First-principles data

Within WC, Ca2O6RhRu(110) surface (C2/m) (5.9 Å film) is found to have a N(E) within ~0.2 eV of E_F of 0.494 states/eV per atom, a spin polarisation in the vicinity of the Fermi level of 23.35 % and a largest atomic spin magnetic moment of 0.766 μB. InV2(100) surface (I4/mmm) (4.7 Å film) was studied in HSE12s, where its N(E) within ~0.2 eV of E_F equals 0.661 states/eV per atom. Sn3SrTi(11-20) surface (P63/mmc) (3.5 Å film) was studied in PBEsol, where its N(E) within ~0.2 eV of E_F equals 1.591 states/eV per atom. Within HSE06, PtTa4(100) surface (I4/m) (7.1 Å film) is found to have a N(E) within ~0.2 eV of E_F of 0.623 states/eV per atom. The (10-11) surface of D019 Ti3Sn (P63/mmc) (6.9 Å film) was studied in HISS, where its N(E) within ~0.2 eV of E_F equals 0.611 states/eV per atom. CRhTi2(11-20) surface (R-3m) (8.9 Å film) was studied in PBEsol, where its N(E) within ~0.2 eV of E_F equals 0.772 states/eV per atom. Within MS-B86bl, a thin (10-10)-oriented layer of InScTe2 (about 11 Å thick (on the ordered crystal's own axes)) is found to have a N(E) within ~0.2 eV of E_F of 0.295 states/eV per atom. Within HSE06, AlTa5W4(110) surface (P4/mmm) (9.2 Å film) (remark: doubtful) is found to have a N(E) within ~0.2 eV of E_F of 0.521 states/eV per atom. Within HSE06, the (110) surface of CoNiSi (Pnma) (8.8 Å film) is found to have a N(E) within ~0.2 eV of E_F of 0.228 states/eV per atom, a spin polarisation in the vicinity of the Fermi level of 7.92 % and a largest atomic spin magnetic moment of 1.774 μB. The (110) surface of ScSbSe (P4/nmm) (8.0 Å film) was studied in LDA, where its N(E) within ~0.2 eV of E_F equals 0.604 states/eV per atom. A thin (100)-oriented layer of Ba2Bi2In3 (about 12 Å thick (on the ordered crystal's own axes)) was studied in BEEF-vdW, where its N(E) within ~0.2 eV of E_F equals 0.566 states/eV per atom. Within HSE06, Cu4PdPt5(101) surface (P4/mmm) (10.8 Å film) (remark: doubtful) is found to have a N(E) within ~0.2 eV of E_F of 0.582 states/eV per atom. Within HSE06, the (110) surface of FeRh2In (Fm-3m) (4.4 Å film) is found to have a N(E) within ~0.2 eV of E_F of 0.356 states/eV per atom, a spin polarisation in the vicinity of the Fermi level of -16.76 % and a largest atomic spin magnetic moment of 3.687 μB. The (001) surface of Ti4CSb2 (I4/mmm) (21.0 Å film) was studied in MS-PBEl, where its N(E) within ~0.2 eV of E_F equals 0.879 states/eV per atom. Within LDA, Ag5Pd4 (I4/mmm) is found to have a N(E) within ~0.2 eV of E_F of 0.403 states/eV per atom. Within PBEsol, AgGaPd2(110) surface (P4/mmm) (6.2 Å film) (remark: doubtful) is found to have a N(E) within ~0.2 eV of E_F of 0.275 states/eV per atom. half-Heusler CuMgSb(110) surface (4.4 Å film) was studied in PBEsol, where its N(E) within ~0.2 eV of E_F equals 0.161 states/eV per atom. Within PBEsol, Heusler AlCo2Ti is found to have a N(E) within ~0.2 eV of E_F of 0.512 states/eV per atom, an average electron speed at the Fermi level of 2.972 10⁵ m/s, a spin polarisation in the vicinity of the Fermi level of 52.44 % and a largest atomic spin magnetic moment of 0.554 μB. Measurements on it find an ordered moment of 0.35 μB (for Co). Within TASK, a (001) film of CoNi2 (about 12 Å thick ({111} on the underlying cubic axes)) is found to have a N(E) within ~0.2 eV of E_F of 0.964 states/eV per atom, a spin polarisation in the vicinity of the Fermi level of -76.07 % and a largest atomic spin magnetic moment of 2.090 μB. A (100) film of GaSb (about 14 Å thick, with Bi for the outermost Sb) was studied in vdW-DF-C09, where its N(E) within ~0.2 eV of E_F equals 0.417 states/eV per atom. Within MS-PBEl, Ag4HfMg5 (P4/mmm) is found to have a N(E) within ~0.2 eV of E_F of 0.462 states/eV per atom. CoSi2Y2(010) surface (C2/m) (6.1 Å film) was studied in PBEsol, where its N(E) within ~0.2 eV of E_F equals 0.953 states/eV per atom and its largest atomic spin magnetic moment equals 0.000 μB. CoTi(010) surface (Pnma) (12.2 Å film) was studied in PBEsol, where its N(E) within ~0.2 eV of E_F equals 0.859 states/eV per atom. Within SOGGA, the (110) surface of MnRuNiAl (F-43m) (6.2 Å film) is found to have a N(E) within ~0.2 eV of E_F of 0.956 states/eV per atom, a spin polarisation in the vicinity of the Fermi level of 22.72 % and a largest atomic spin magnetic moment of 3.539 μB. Within HSE06, In2NTi6(111) surface (Fm-3m) (14.3 Å film) is found to have a N(E) within ~0.2 eV of E_F of 0.631 states/eV per atom. Within PBEsol, the (001) surface of ZrPtGa2 (Pnma) (9.8 Å film) is found to have a N(E) within ~0.2 eV of E_F of 0.580 states/eV per atom. Within r2SCAN, Ag6Au2Sb (Immm) is found to have a N(E) within ~0.2 eV of E_F of 0.239 states/eV per atom. Within HISS+SOC, GaRh2Ta(110) surface (P4/mmm) (6.1 Å film) is found to have a N(E) within ~0.2 eV of E_F of 0.402 states/eV per atom. Within r2SCAN-L, GaPd2Sc(110) surface (Fm-3m) (20.0 Å film) is found to have a N(E) within ~0.2 eV of E_F of 0.533 states/eV per atom. The (100) surface of Sc2Ag2Al (Cmmm) (8.8 Å film) was studied in PBEsol, where its N(E) within ~0.2 eV of E_F equals 0.985 states/eV per atom. NbRu2V(110) surface (P4/mmm) (8.2 Å film) was studied in r2SCAN+rVV10, where its N(E) within ~0.2 eV of E_F equals 0.988 states/eV per atom. AsFe2Ni(100) surface (I4/mmm) (5.2 Å film) was studied in PBEsol, where its N(E) within ~0.2 eV of E_F equals 0.907 states/eV per atom, its spin polarisation in the vicinity of the Fermi level equals -37.66 % and its largest atomic spin magnetic moment equals 2.699 μB.